DFT results

r2SCAN gives Ba2AgP (R3m) a volume of 38.5 Å³/atom. SOGGA predicts that monoclinic ordered Pb2CdSe1.5Te1.5 (Cm) has a volume of 28.2 Å³/atom. HSE06 gives SrCu2Ge2 (I4/mmm) a volume of 18.7 Å³/atom. WC gives cubic Al1 Pd1 Rh1 Zn1 (F-43m) a volume of 13.6 Å³/atom. PBEsol predicts that BaCaIr2Ge6 (Amm2) (at 12 GPa) has a volume of 18.1 Å³/atom. PBEsol predicts that TiNiPt3 (Cm) has a volume of 14.1 Å³/atom. r2SCAN+rVV10 predicts that monoclinic Al2 As5 B2 In1 (Cm) has a volume of 19.6 Å³/atom. spline MEAM (force field) gives open-framework Si (Si24) (Cmcm) (-1.6% uniaxial strain along [010]) a volume of 21.0 Å³/atom. When unstrained Si (Fd-3m) is measured, the volume is 20.02 Å³/atom (300 K, diffraction). PET-OMAD-S+D3(BJ) (machine-learned potential) gives alpha-AgGaO2 (-3% uniaxial strain along [1-100]) a volume of 11.5 Å³/atom. When unstrained AgGaO2 (Pna21) is measured, the volume is 13.59 Å³/atom (293 K, diffraction). SevenNet-0 (machine-learned potential) predicts that cubic In1 Pd3 (Pm-3m) (+1.6% uniaxial strain along [110]) has a volume of 16.6 Å³/atom. HISS+SOC gives trigonal Al3 As1 Bi3 Ga1 (P3m1) a volume of 29.2 Å³/atom. WC predicts that tetragonal Al1 Nb3 W2 (P4/mmm) has a volume of 16.7 Å³/atom. BEEF-vdW gives rutile VO2 (+2% uniaxial strain along [110]) a volume of 10.2 Å³/atom. In the lab, unstrained VO2 (P42/mnm) shows a volume of 9.77 Å³/atom (diffraction). r2SCAN predicts that HfHgTe2 (R-3m) has a volume of 37.6 Å³/atom. MACE-MPA-0 (machine-learned potential) predicts that ScCuSeTe (R-3m) has a volume of 25.0 Å³/atom. PBEsol predicts that Hf2ZrIn (P4/mmm) has a volume of 21.7 Å³/atom.